{"compound": "Pb₃WO₅BrCl", "space_group": "Cmcm, No. 63", "system": "-2% (010) biaxial strain", "method": "r²SCAN", "unit-cell edge length a [Å]": 5.537, "b-axis length [Å]": 13.69, "c lattice constant [Å]": 10.97, "ρ [g cm⁻³]": 7.995, "average nearest-neighbor distance [Å]": 2.233, "minimum first-shell coordination distance d_min of Br [Å]": 3.078}
{"compound": "Ti3NbN4", "space_group": "R-3m", "system": "+1.5% biaxial strain in the (0001) plane", "method": "GGA-PBEsol", "unit-cell edge length a [Å]": 3.040, "c lattice constant [Å]": 58.58, "ρ [g cm⁻³]": 6.217, "average nearest-neighbor distance [Å]": 2.127, "minimum first-shell coordination distance d_min of Nb [Å]": 2.191, "longest Nb bond length in the first coordination shell [Å]": 2.195}
{"compound": "Sr₂Cu₃O₄Br₂", "space_group": "I4/mmm, No. 139", "method": "GGA-PBEsol", "unit-cell edge length a [Å]": 5.449, "c lattice constant [Å]": 13.36, "ρ [g cm⁻³]": 4.936, "average nearest-neighbor distance [Å]": 2.273, "observed": "a = 5.489, c = 13.306 Å (diffraction)"}
{"compound": "W2Se3Te", "space_group": "Imm2", "system": "-1% biaxial strain in the (010) plane", "method": "PBE+D3(BJ)", "unit-cell edge length a [Å]": 3.302, "b-axis length [Å]": 26.34, "c lattice constant [Å]": 5.710, "ρ [g cm⁻³]": 9.794, "average nearest-neighbor distance [Å]": 2.562, "minimum first-shell coordination distance d_min of Se [Å]": 2.526}
{"compound": "Al₃PAs₂", "space_group": "P3m1, No. 156", "system": "3 GPa", "method": "GGA-PBEsol", "unit-cell edge length a [Å]": 3.919, "c lattice constant [Å]": 9.602, "ρ [g cm⁻³]": 3.403, "average nearest-neighbor distance [Å]": 2.384, "minimum first-shell coordination distance d_min of As [Å]": 2.413, "longest As bond length in the first coordination shell [Å]": 2.428}
{"compound": "AlBN₂", "space_group": "P3̄m1, No. 164", "system": "8 GPa", "method": "rev-vdW-DF2", "unit-cell edge length a [Å]": 2.849, "c lattice constant [Å]": 11.91, "ρ [g cm⁻³]": 2.610, "average nearest-neighbor distance [Å]": 1.645, "Al-site bond length averaged over the 3 nearest neighbours [Å]": 1.645}
{"compound": "Cu₂InGaSe₄", "space_group": "I4̄, No. 82", "system": "-1% (001) biaxial strain", "method": "GGA-PBE", "unit-cell edge length a [Å]": 5.716, "c lattice constant [Å]": 11.71, "ρ [g cm⁻³]": 5.448, "average nearest-neighbor distance [Å]": 2.465, "minimum first-shell coordination distance d_min of In [Å]": 2.636, "longest In bond length in the first coordination shell [Å]": 2.636}
{"compound": "FePtPdNi", "space_group": "Pmmm, No. 47", "method": "GGA-PBE", "unit-cell edge length a [Å]": 3.677, "b-axis length [Å]": 3.849, "c lattice constant [Å]": 3.868, "ρ [g cm⁻³]": 12.62, "average nearest-neighbor distance [Å]": 2.661, "minimum first-shell coordination distance d_min of Pd [Å]": 2.661}
{"compound": "MnCoAs", "space_group": "P4/nmm, No. 129", "method": "DFT-LDA", "unit-cell edge length a [Å]": 3.516, "c lattice constant [Å]": 5.845, "ρ [g cm⁻³]": 8.679, "average nearest-neighbor distance [Å]": 2.323}
{"compound": "Pt₃NiSi₄", "space_group": "Pm, No. 6", "system": "-1% (001) biaxial strain", "method": "GGA-PBE", "unit-cell edge length a [Å]": 5.445, "b-axis length [Å]": 3.534, "c lattice constant [Å]": 6.007, "ρ [g cm⁻³]": 10.87, "average nearest-neighbor distance [Å]": 2.388, "minimum first-shell coordination distance d_min of Si [Å]": 2.357}
{"compound": "HfMo₂N₃", "space_group": "C2/m, No. 12", "system": "+2.4% (010) biaxial strain", "method": "GGA-PBEsol", "unit-cell edge length a [Å]": 12.79, "b-axis length [Å]": 2.869, "c lattice constant [Å]": 7.745, "ρ [g cm⁻³]": 10.67, "average nearest-neighbor distance [Å]": 2.200, "minimum first-shell coordination distance d_min of Mo [Å]": 2.185}
{"compound": "TiPt₃Si₄", "space_group": "Pm, No. 6", "system": "-1.5% (001) biaxial strain", "method": "GGA-PBE", "unit-cell edge length a [Å]": 5.502, "b-axis length [Å]": 3.521, "c lattice constant [Å]": 6.322, "ρ [g cm⁻³]": 10.11, "average nearest-neighbor distance [Å]": 2.458, "minimum first-shell coordination distance d_min of Pt [Å]": 2.414}
{"compound": "α-lithium metaborate", "system": "uniaxial strain ε = -0.75% along [001]", "method": "GGA-PBEsol", "unit-cell edge length a [Å]": 5.860, "b-axis length [Å]": 4.370, "c lattice constant [Å]": 6.357, "ρ [g cm⁻³]": 2.247, "average nearest-neighbor distance [Å]": 1.498, "minimum first-shell coordination distance d_min of O [Å]": 1.332, "observed": "LiBO2 (monoclinic, infinite BO2 chains, P21/c): a = 5.853, b = 4.346 Å (single crystal, P2_1/c setting, single-crystal XRD, on the paper's own axes); unstrained LiBO2 (P21/c): density 2.18 g/cm³"}
{"compound": "SrHg₂Si₂", "space_group": "Imm2, No. 44", "system": "-2.4% (001) biaxial strain", "method": "GGA-PBE", "unit-cell edge length a [Å]": 3.964, "b-axis length [Å]": 5.105, "c lattice constant [Å]": 11.44, "ρ [g cm⁻³]": 7.821, "average nearest-neighbor distance [Å]": 2.706, "minimum first-shell coordination distance d_min of Si [Å]": 2.437}
{"compound": "SbNbC2", "system": "sheet", "method": "GGA-PBEsol", "unit-cell edge length a [Å]": 3.382, "average nearest-neighbor distance [Å]": 2.088, "vertical height h between the lowest and highest atoms [Å]": 3.651, "minimum first-shell coordination distance d_min of Nb [Å]": 2.018, "longest Nb bond length in the first coordination shell [Å]": 2.102}
{"compound": "Sc₂YAlP₄", "space_group": "Pmmm, No. 47", "system": "5 GPa", "method": "GGA-PBEsol", "unit-cell edge length a [Å]": 3.676, "b-axis length [Å]": 5.303, "c lattice constant [Å]": 7.307, "ρ [g cm⁻³]": 3.844, "average nearest-neighbor distance [Å]": 2.546, "P-site bond length averaged over the 6 nearest neighbours [Å]": 2.613}
{"compound": "ZrTi₆N₇", "space_group": "C2/m, No. 12", "method": "r²SCAN", "unit-cell edge length a [Å]": 13.27, "b-axis length [Å]": 3.034, "c lattice constant [Å]": 7.449, "ρ [g cm⁻³]": 5.693, "average nearest-neighbor distance [Å]": 2.103, "lattice angle β of the conventional cell [deg]": 112.1}
{"compound": "HfTi7N8", "space_group": "P2/m", "system": "-1% biaxial strain in the (100) plane", "method": "GGA-PBEsol", "unit-cell edge length a [Å]": 5.238, "b-axis length [Å]": 2.974, "c lattice constant [Å]": 9.860, "ρ [g cm⁻³]": 6.868, "average nearest-neighbor distance [Å]": 2.095, "minimum first-shell coordination distance d_min of Ti [Å]": 2.083}
{"compound": "Al₄NPAs₂", "space_group": "R3m, No. 160", "system": "3 GPa", "method": "r²SCAN", "unit-cell edge length a [Å]": 3.719, "c lattice constant [Å]": 36.73, "ρ [g cm⁻³]": 3.428, "average nearest-neighbor distance [Å]": 2.201, "minimum first-shell coordination distance d_min of As [Å]": 2.349, "longest As bond length in the first coordination shell [Å]": 2.410}
{"compound": "Li₅HfP₃", "space_group": "C2/c, No. 15", "system": "-2.4% (001) biaxial strain", "method": "GGA-PBE", "unit-cell edge length a [Å]": 12.99, "b-axis length [Å]": 5.876, "c lattice constant [Å]": 8.536, "ρ [g cm⁻³]": 3.284, "average nearest-neighbor distance [Å]": 2.504, "minimum first-shell coordination distance d_min of Li [Å]": 2.472}
{"compound": "LiNbO3-type zinc metastannate", "space_group": "R3c, No. 161", "method": "GGA-PBEsol", "unit-cell edge length a [Å]": 5.283, "c lattice constant [Å]": 14.01, "observed": "a = 5.262, c = 14.003 Å (powder)"}
{"compound": "chalcopyrite CuInSe2", "space_group": "I-42d", "method": "GGA-PBE", "unit-cell edge length a [Å]": 5.869, "c lattice constant [Å]": 11.81, "ρ [g cm⁻³]": 5.492, "average nearest-neighbor distance [Å]": 2.500, "observed": "a = 5.789, c = 11.612 Å (chalcopyrite, 298 K), density 5.78 g/cm³ (tetragonal)"}
{"compound": "Ta₅NbN₆", "space_group": "Imm2, No. 44", "system": "+0.8% (001) biaxial strain", "method": "GGA-PBE", "unit-cell edge length a [Å]": 5.886, "b-axis length [Å]": 9.135, "c lattice constant [Å]": 5.204, "ρ [g cm⁻³]": 12.84, "average nearest-neighbor distance [Å]": 2.098, "minimum first-shell coordination distance d_min of Nb [Å]": 2.058}
{"compound": "Cs₃Rb₂Cl₅", "space_group": "P4/mmm, No. 123", "method": "GGA-PBE", "unit-cell edge length a [Å]": 4.123, "c lattice constant [Å]": 20.65, "ρ [g cm⁻³]": 3.533, "average nearest-neighbor distance [Å]": 3.554}